Calculated properties

When Ge5C7 (#8) (at 6 GPa) is calculated with DFT-r2SCAN, the unit cell dimension a is 13.17 angstrom, the cell parameter along the b axis is 2.843 angstrom, the cell length c is 7.608 angstrom, the ρ_calc is 5.318 g/cc, the average nearest-neighbor distance ⟨dNN⟩ is 1.736 angstrom and the min. C–1NN distance is 1.337 angstrom.
We ran revPBE+SOC on GaAlAs2 (#156) (+3.6% biaxial strain in the (0001) plane, other dimensions held) and found that its harmonic mean of the directional hole effective masses is 0.103 mₑ.
When Cd6SSe5 (#146) is calculated with SevenNet-l3i5 (machine-learned potential), the bulk modulus B is 47 GPa.
When spinel ZnCr2S4 (#227) (-0.5% uniaxial strain along [001]) is calculated with PET-OMat-S (machine-learned potential), the E_strain is 0.100 meV atom⁻¹ and the uniaxial stress (+ tensile, − compressive) is -0.349 GPa.
Experimentally, SiO2 (P3221) has a volume of 12.62 Å³/atom (diffraction). We ran PBE+D2 on α-quartz SiO2 (#154) and found that its V/N is 12 Å³/atom.
We ran DFT-PBE on Ga2PSb (#115) and found that its relative energy E_rel (reference: R3m ordering) is -10.57 meV atom⁻¹.
We ran DFT-PBEsol on hcp La and found that its N(E) within ~0.2 eV of EF is 1.834 states/eV per atom and its mean magnitude of the group velocity on the Fermi surface is 3.391 10⁵ m/s.
When BaTiS3 (Amm2) is calculated with DFT-PBEsol, the formation energy is -1.7 eV/atom.
We ran DFT-PBEsol on TaNbO5 (#6) (remark: doubtful) and found that its harmonic mean of the directional hole effective masses is 2.156 mₑ.
Experiment gives S (amorphous, glassy) a Poisson's ratio of 0.379 (273 K). When S (#152) is calculated with SevenNet-0 (machine-learned potential) (remark: doubtful: it relaxed to a cell whose proportions differ from the given one's by over 8%), the elastic constant C44 is 0.96 GPa and the Poisson's ratio νH in the Hill approximation is 0.277.
When Li2SO3 (#9) is calculated with DFT (LDA) (remark: doubtful), the electron effective mass m* is 1.34 mₑ.
When Y4AsO4Cl (P2/m) (+1% uniaxial strain along [010], other dimensions held) is calculated with DFT-r2SCAN, the electron effective mass m* is 0.72 mₑ.
We ran DFT-PBEsol on Hf2ZrTiO8 (I-4) (-1.2% biaxial strain in the (100) plane) and found that its V/N is 11 Å³/atom.
We ran optB88-vdW on rock-salt VC (at 10 GPa) and found that its N(E) within ~0.2 eV of EF is 0.561 states/eV per atom and its mean magnitude of the group velocity on the Fermi surface is 4.660 10⁵ m/s.
When CaF2 (Pnma) (-3% uniaxial strain along [010]) is calculated with DFT-r2SCAN, the distance from Ca to its farthest first-shell neighbor is 2.422 angstrom and the average transverse strain is 0.788 %.
We ran DFT-HSE06 on SnGeSi6 (#156) and found that its calculated lowest direct band-gap energy E_dir is 0.500 eV.
When ScIn3O6 (#146) (-3% uniaxial strain along [0001], other dimensions held) is calculated with MACE-MPA-0 (machine-learned potential), the E_strain is 7.883 meV atom⁻¹ and the uniaxial stress (+ tensile, − compressive) is -6.586 GPa.
We ran DFT-PBE on MgCdSn2S4 (#38) (remark: doubtful) and found that its electron effective mass m* is 1.12 mₑ.
We ran DFT-PBEsol on Zn3InAlO6 (R3m) and found that its harmonic mean of the directional hole effective masses is 1.052 mₑ.
When a two-dimensional structure of ScGeBiS4 is calculated with DFT-PBEsol (remark: doubtful), the conduction band minimum below the vacuum level is 5.4 eV.
When Ge2SiN4 (#11) (-1% uniaxial strain along [100]) is calculated with SevenNet-l3i5 (machine-learned potential), the V/N is 12 Å³/atom.
When Co4NiSi10 (#166) is calculated with DFT-PBEsol, the V/N is 13 Å³/atom.
We ran DFT-r2SCAN on Li8MnO6 (#148) (at 2.5 GPa) and found that its unit cell dimension a is 5.270 angstrom, its cell length c is 14.52 angstrom, its ρ_calc is 2.946 g/cc, its average nearest-neighbor distance ⟨dNN⟩ is 1.893 angstrom and its ⟨dNN⟩ (Mn site, 6-fold coordination) is 1.945 angstrom.
We ran rev-vdW-DF2 on MgSnSeTe (P-6m2) (at 1 GPa) and found that its V/N is 35 Å³/atom.
When PtSn2 (Fm-3m) (on the lattice of PtAl2) is calculated with DFT-r2SCAN, the N(E) within ~0.2 eV of EF is 0.239 states/eV per atom and the mean magnitude of the group velocity on the Fermi surface is 8.125 10⁵ m/s.
When InN (P63mc) is measured, the Debye temperature is 660 K (298 K). When rock-salt InN (#225) is calculated with SCAN, the Poisson's ratio νH in the Hill approximation is 0.261, the polycrystalline P-wave velocity is 6.368 km s⁻¹, the aggregate shear-wave velocity VS is 3.623 km s⁻¹ and the ΘD (elastic) is 516.4 K.
We ran DFT-PBEsol on Al3NAsSb (#156) and found that its V/N is 20 Å³/atom.
When K2PtC2 (P-3m1) (+1% uniaxial strain along [11-20]) is calculated with GLLB-SC (remark: doubtful), the harmonic mean of the directional hole effective masses is 0.560 mₑ.
We ran DFT-PBE on Fe2SeTe (P-6m2) and found that its N(E) within ~0.2 eV of EF is 1.027 states/eV per atom, its mean magnitude of the group velocity on the Fermi surface is 2.857 10⁵ m/s, its spin polarization near EF is -48.87 % and its largest on-site spin moment is 2.362 μB.
When W3MoS8 (#187) (-1.5% biaxial strain in the (0001) plane) is calculated with PBE+D3(BJ), the static dielectric constant ε0 is 12.
When WMoB4 (#187) is calculated with MACE-MPA-0 (machine-learned potential), the V/N is 9 Å³/atom.
We ran DFT-PBEsol on a sheet of SnSSe (+2.4% biaxial strain in its plane) and found that its calculated lowest direct band-gap energy E_dir is 1.362 eV.